Calculated properties

We ran DFT-HSE06 on IrLiSiTi (F$\bar{4}$3m) and found that its calculated E$_{g}$^dir is 2.42 eV.
When As$_{3}$GaMgSi (Cc) is calculated with DFT-HSE06, the calculated E$_{g}$^dir is 1.82 eV.
When MnNSbTh (P4/nmm) is calculated with DFT-HSE06, the calculated E$_{g}$^dir is 1.36 eV.
As measured, LiNbO3 (R3c) has a smallest direct gap of 3.8 eV (single crystal, optical absorption). As measured, LiNbO3 (trigonal, R3c) has a density of 4.64 g/cm³ (X-ray density). We ran DFT-HSE06 on paraelectric LiNbO3 (R-3c) and found that its calculated E$_{g}$^dir is 4.11 eV, its mass per unit volume is 4.67 g/cc and its energy relative to competing phases is 32 meV atom⁻¹.
In experiments on GeSe2 (P21/c), the band gap is 2.5 eV (crystalline). In experiments on GeSe2 (amorphous), the optical gap is 2.1 eV (298 K). When germanium(IV) selenide (P4$_{2}$/nmc) is calculated with DFT-HSE06, the calculated E$_{g}$^dir is 1.20 eV and the calculated electronic band gap E$_{g}$ with SOC included is 1.07 eV.
We ran DFT-HSE06 on tantalum oxide tribromide (P4$_{2}$/mnm) and found that its calculated E$_{g}$^dir is 3.32 eV.
When AgH$_{4}$Li$_{3}$ (Pmn2$_{1}$) is calculated with HSE06+D3, the calculated E$_{g}$^dir is 3.59 eV, the mass per unit volume is 2.98 g/cc and the energy relative to competing phases is 83 meV atom⁻¹.
When AsCd$_{2}$GaS$_{2}$ (P3m1) is calculated with DFT-HSE06, the calculated E$_{g}$^dir is 1.49 eV and the calculated electronic band gap E$_{g}$ with SOC included is 1.39 eV.
We ran DFT-HSE06 on trifluorosulfonium tetrafluoroborate (P2$_{1}$3) and found that its calculated E$_{g}$^dir is 7.69 eV.
Measurements on SiO2 (P42/mnm) find an optical gap of 8.75 eV (single crystal, 290 K, optical absorption threshold). We ran DFT-HSE06 on SiO2 (C2/c) and found that its calculated E$_{g}$^dir is 7.78 eV.
When ClCu$_{4}$Ge$_{2}$HI$_{4}$ (P$\bar{3}$m1) is calculated with HSE06+D3, the calculated E$_{g}$^dir is 1.45 eV, the calculated electronic band gap E$_{g}$ with SOC included is 1.35 eV, the mass per unit volume is 5.40 g/cc and the energy relative to competing phases is 52 meV atom⁻¹.
We ran DFT-HSE06 on BCuS$_{4}$Sr (I4/mcm) and found that its calculated E$_{g}$^dir is 1.01 eV.
When Bi$_{4}$O$_{9}$Sr$_{3}$ (Cc) is calculated with DFT-HSE06, the calculated E$_{g}$^dir is 3.80 eV, the calculated electronic band gap E$_{g}$ with SOC included is 3.28 eV, the mass per unit volume is 7.73 g/cc and the energy relative to competing phases is 102 meV atom⁻¹.
We ran r2SCAN+U on CoO$_{4}$PbSi (P6$_{3}$) and found that its calculated E$_{g}$^dir is 3.51 eV.
We ran DFT-HSE06 on GeHgNa$_{2}$S$_{4}$ (I$\bar{4}$2m) and found that its calculated E$_{g}$^dir is 2.55 eV.
We ran DFT-HSE06 on InAl2BiSb2 (P3m1) and found that its calculated E$_{g}$^dir is 0.44 eV.